CeRu2Si2 [I4/mmm] / vdW-DF-cx / volume per atom: 16.7 A^3/atom [expt.: volume 17.15 Å³/atom (diffraction)]